Crystal & Space group & Theory & Volume [Å³ per atom] & experiment \\
\hline
tetragonal NaLaO$_{2}$ (sodium lanthanum oxide) & I4$_{1}$/amd & CHGNet 0.3.0 (machine-learned potential) & 16.6 & - \\
half-Heusler SnPdTi & - & MACE-MPA-0 (machine-learned potential) & 20.0 & - \\
trigonal Mg$_{2}$H$_{2}$O$_{3}$ & P$\bar{3}$m1 & CHGNet 0.3.0+D3(BJ) (machine-learned potential) & 8.3 & - \\
monoclinic Ga$_{2}$Al$_{3}$AsSb$_{4}$ & Cm & PET-OMAD-S (machine-learned potential) & 27.6 & - \\
orthorhombic Sn$_{2}$ZrSr$_{3}$O$_{9}$ & Cmmm & PW91 & 14.3 & - \\
epsilon-InSe & P-6m2 & PET-OMat-S+D3(BJ) (machine-learned potential) & 29.3 & - \\
monoclinic Nb$_{4}$C$_{3}$N$_{2}$ & C2/m & PET-OMat-S (machine-learned potential) & 12.6 & - \\
hexagonal CdSe (cadmium selenide) & P6$_{3}$/mmc & PET-OMat-S (machine-learned potential) & 24.1 & CdSe (P63mc): volume = 28.05 Å³/atom (diffraction) \\